First-principles data

When Ba1 Ga1 Li2 (R-3m, No. 166) (on the lattice of BaCu2Ga) is calculated with vdW-DF-C09, the near-Fermi-level density of states (DOS, window half-width ≈ 0.2 eV) is 0.623 states/eV per atom and the Fermi-surface average of vF is 4.297 10⁵ m/s.
We ran r2SCAN+D3(BJ)-ATM on O8 Ta3 W1 (I4/mmm, No. 139) and found that its near-Fermi-level density of states (DOS, window half-width ≈ 0.4 eV) is 1.028 states/eV per atom.
We ran DFT (r2SCAN) on Au2 Ga2 Mg2 Zr1 (R-3m, No. 166) and found that its mass density is 8.537 g/cc, its average nearest-neighbor distance ⟨dNN⟩ is 2.686 Å, its lattice parameter a is 4.372 Å, its c lattice constant is 23.73 Å and its ⟨d⟩ from the Zr site to its 14 NNs is 3.053 Å.
When Al3 Co2 Mn1 (I4/mmm, No. 139) is calculated with PET-OMat-S (machine-learned potential), the Voigt–Reuss–Hill shear modulus is 91.77 GPa, the E_VRH is 231.4 GPa, the elastic stiffness coefficient c11 is 312.3 GPa, the elastic stiffness coefficient c12 is 45.10 GPa, the elastic stiffness coefficient c13 is 123.1 GPa and the elastic stiffness coefficient c33 is 243.4 GPa.
When As1 Ga6 P5 (C222, No. 21) (+1.6% uniaxial strain along [010], other dimensions held) is calculated with GFN1-xTB (tight binding), the E_strain is 1.829 meV per atom and the axial stress under uniaxial loading (tensile positive) is 1.604 GPa.
We ran DFT (r2SCAN) on Pb1 Se4 Sn1 Zn2 (Pmmm, No. 47) and found that its atomic volume is 23.8 Å^3/atom.
When Al3 As2 Ga1 P2 (Pm, No. 6) (-4.5% uniaxial strain along [010]) is calculated with PBEsol+SOC, the computed band gap is 0.85 eV.
When C9H7N3OTe (P-1, No. 2) is calculated with DFT (LDA) (remark: doubtful: it includes the strain energy of another functional's geometry), the ΔEf is -0.13 eV atom⁻¹.
When Cr1 Mo6 Nb1 (Cmmm, No. 65) is calculated with DFT (r2SCAN), the ΘD (elastic) is 461.2 K.
When Ca1 Ge1 Mg1 (P-62m, No. 189) (+2.4% uniaxial strain along [0001]) is calculated with PET-OMat-S (machine-learned potential), the E_strain is 3.144 meV per atom and the axial stress under uniaxial loading (tensile positive) is 1.774 GPa.
We ran PBEsol+SOC on NiAs-type ScTe (-2.4% uniaxial strain along [11-20], other dimensions held) (remark: doubtful) and found that its Fermi-surface average of vF is 2.970 10⁵ m/s.
When V5CrFe4 (P4/mmm) is calculated with DFT-PBEsol, the mass density is 7.664 g/cc, the average nearest-neighbor distance ⟨dNN⟩ is 2.452 Å, the lattice parameter a is 2.850 Å, the c lattice constant is 14.14 Å and the ⟨d⟩ from the Cr site to its 8 NNs is 2.455 Å.
We ran DFT-PBEsol on Ba1 In1 Sr1 Zn6 (P-3m1, No. 164) (P-3m1 order with 100% unlike pairs) and found that its atomic volume is 21.2 Å^3/atom.
When Nb2 Si6 Ta1 (I212121, No. 24) (I212121 order with 67% unlike pairs) is calculated with DFT (LDA) (remark: doubtful: it includes the strain energy of another functional's geometry), the energy relative to the ordered C222 structure is 0.054 meV per atom.
When Ga1 Ge1 Na1 O4 (I-4, No. 82) is calculated with DFT-PBEsol, the lattice parameter a is 5.122 Å, the c lattice constant is 7.636 Å, the mass density is 3.802 g/cc and the average nearest-neighbor distance ⟨dNN⟩ is 1.862 Å.
When Cr1 N4 Nb2 Ti1 (R3m, No. 160) is calculated with PET-OMat-S (machine-learned potential), the atomic volume is 10.1 Å^3/atom.
We ran DFT (r2SCAN) on Ag2 O4 U1 (Cmmm, No. 65) (remark: without LO-TO splitting) and found that its maximum zone-center phonon frequency (no LO-TO splitting) is 620 cm^-1.
When ordered GaSe0.5S0.5 (Cm, No. 8) is calculated with r2SCAN+D3(BJ), the directionally averaged hole effective mass (harmonic mean) is 0.362 m₀, the Voigt–Reuss–Hill shear modulus is 16.96 GPa, the E_VRH is 42.04 GPa, the VRH Poisson's ratio is 0.239 and the polycrystalline P-wave velocity is 3.326 km s⁻¹.
We ran DFT (r2SCAN) on Fe1 La2 Li1 O6 (R-3, No. 148) (-3% biaxial strain in the (11-20) plane, other dimensions held) (remark: not the ground state) and found that its computed band gap is 1.00 eV.
We ran DFT-PBEsol on As1 Ba1 Mn2 P1 (I4mm, No. 107) and found that its near-Fermi-level density of states (DOS, window half-width ≈ 0.2 eV) is 0.638 states/eV per atom, its spin polarization near EF is -28.04 %, its largest single-site spin moment (m_max) is 1.604 μ_B, its magnetocrystalline anisotropy energy (positive for an easy axis) is 0.123 meV per atom, its uniaxial magnetocrystalline anisotropy constant Ku (positive for easy axis) is 1.059 MJ/m³ and its μ_orb of the most magnetic element is 0.030 μ_B.
When VAu2 (P6/mmm) is calculated with RPA@r2SCAN (remark: not the ground state; doubtful: it includes the strain energy of another functional's geometry), the ΔEf is 0.07 eV atom⁻¹.
When Mg1 O1 Sc2 (R-3m, No. 166) is calculated with DFT (LDA), the ΔEf is -1.77 eV atom⁻¹.
When Mo2 Re1 Te8 V1 (Imm2, No. 44) (+2% biaxial strain in the (010) plane) is calculated with PBEsol+DMFT, the largest long-lived d-shell local moment in the paramagnetic state is 0.098 μ_B and the maximum instantaneous local moment of a d shell is 1.940 μ_B.
In the lab, As2 Cd1 Sn1 (chalcopyrite, I-42d) shows a band gap of 0.26 eV. We ran hybrid DFT (HSE06) on As2 Cd1 Sn1 (Pmn21, No. 31) and found that its computed band gap is 0.00 eV.
In experiments on Al4 C1 O4 (Cmc21), the formation enthalpy is -2303 kJ/mol, or -2.652 eV/atom (powder, 298.15 K, vapour pressure measurements). When Al4 C1 O4 (Cmc21, No. 36) is calculated with DFT-PBEsol, the ΔEf is -2.33 eV atom⁻¹.
We ran DFT (r2SCAN) on Rh3Ir5 (I-4m2) and found that its near-Fermi-level density of states (DOS, window half-width ≈ 0.2 eV) is 1.022 states/eV per atom.
We ran DFT (r2SCAN) on ordered MnAl1.5Ga1.5 (Cmm2, No. 35) and found that its near-Fermi-level density of states (DOS, window half-width ≈ 0.2 eV) is 0.384 states/eV per atom, its spin polarization near EF is 33.31 % and its largest single-site spin moment (m_max) is 2.450 μ_B.
When Al6 Cu1 Ni3 (P3m1, No. 156) (+1.5% shear strain between [1-100] and [0001]) is calculated with DFT-PBEsol, the near-Fermi-level density of states (DOS, window half-width ≈ 0.2 eV) is 0.235 states/eV per atom, the E_strain is 0.881 meV per atom and the shear stress is 1.363 GPa.
When Al3 Ni1 Zr2 (R-3m, No. 166) is calculated with rVV10, the atomic volume is 16.8 Å^3/atom.
We ran LAK on C5 Cu1 N6 O1 Ru1 (I4mm, No. 107) (remark: doubtful) and found that its electron effective mass is 5.22 m₀.
When Hf1 Pt1 S3 Te1 (P3m1, No. 156) is calculated with HSE12s, the computed band gap is 0.79 eV.
Experimentally, unstrained ReSTe (F-43m) has a volume of 21.11 Å³/atom (296 K, diffraction). We ran DFT (r2SCAN) on ReSTe (F-43m) (+1.5% uniaxial strain along [110]) and found that its atomic volume is 21.9 Å^3/atom.